First-principles data

## hcp indium metal
HSE12s+SOC results
cell volume per atom: 27 Å³ per atom
measured: In (I4/mmm): volume = 26.02 Å³/atom (diffraction)